Computed values

ordered ScTe<sub>0.5</sub>S<sub>0.5</sub> in #160, +2% (11-20) biaxial strain by LDA (remark: doubtful: the average over energy may be far from the value at the Fermi level itself, and can even change the other way) → mean density of states in a window of roughly ±0.2 eV centred on E<sub>F</sub> 0.203 states/eV per atom
Al1 Co3 Ga2 in #164 by PET-OMAD-S (machine-learned potential) → polycrystalline shear wave velocity 3.068 km/s, Θ<sub>D</sub> (elastic) 454.3 K
Bi1 Na1 Te2 in #166 by HSE12 → calculated direct gap E<sub>g</sub>,dir 2.100 eV
Co1 Hf1 Mn1 Ti1 in #99 by PET-OMat-S (machine-learned potential) → elastic stiffness c44 52.69 GPa, VRH Poisson's ratio 0.323, polycrystalline longitudinal sound velocity 5.079 km/s, polycrystalline shear wave velocity 2.595 km/s, Θ<sub>D</sub> (elastic) 356.1 K
Ba2LuVO6 in Fm-3m by r²SCAN → mean κ<sub>lat</sub> (T = 300 K) 5.637 W/mK, direction-averaged lattice contribution to the thermal conductivity at room temperature with every element isotopically pure 5.648 W/mK
Ba2 Bi2 O1 Sr2 in #139 by GGA-PBEsol → Θ<sub>D</sub> (elastic) 192.7 K
Bi1 Br6 Li2 Na1 in #146 by HSE (remark: without LO-TO splitting) → highest phonon wavenumber at q = 0 (without LO–TO splitting) 228 cm⁻¹
N1 Nb1 in #8 by GGA-PBEsol → mean density of states in a window of roughly ±0.2 eV centred on E<sub>F</sub> 0.393 states/eV per atom, ⟨v<sub>F</sub>⟩ 2.577 10⁵ m/s, ħω_p (directional average) 2.668 eV, direction-averaged ρλ 22.39 10⁻¹⁶ Ω m²; vs observed: N1 Nb1 (Fm-3m): plasma energy 7.17 eV (film, 295 K, Drude-Lorentz fit to published optical spectra)
Cr3 Si1 in #225, uniaxial [001] strain of +1.6% by SevenNet-0 (machine-learned potential) → E<sub>strained</sub> − E<sub>unstrained</sub> 0.900 meV/atom, longitudinal stress in uniaxial tension (+) or compression (−) 1.571 GPa
C2 In1 Mg1 Zr4 in #187 by HSEsol → calculated band-gap energy 0.00 eV
Al2 O6 Sn1 Zn1 in #164 by r2SCAN+D3(BJ) → unit-cell parameter a 3.089 Å, lattice parameter c 13.41 Å, density ρ 5.005 g/cm^3, average nearest-neighbour interatomic distance 1.880 Å, min. Zn–1NN distance 2.105 Å, maximum distance from Zn to its first-shell neighbors 2.105 Å
Mo4IrPt3 in Amm2 by PET-OMat-S (machine-learned potential) → cell volume per atom 15.2 Å³/atom
O1 Sb2 Se2 in #12 by rVV10 → frequency of the lowest Γ-point optical mode (negative values denote imaginary frequencies) 38.06 cm⁻¹
Ba2 Bi2 O2 Se3 in #12 by vdW-DF3-opt1 (remark: doubtful) → reciprocal of the direction-averaged inverse hole effective mass 0.441 m_0
chalcopyrite BeGeN<sub>2</sub> by SevenNet-0 (machine-learned potential) → frequency of the lowest Γ-point optical mode (negative values denote imaginary frequencies) 233.7 cm⁻¹
Ca1 Cl1 N1 Sr1 in #160 by GGA-PBEsol → formation enthalpy -1.59 eV per atom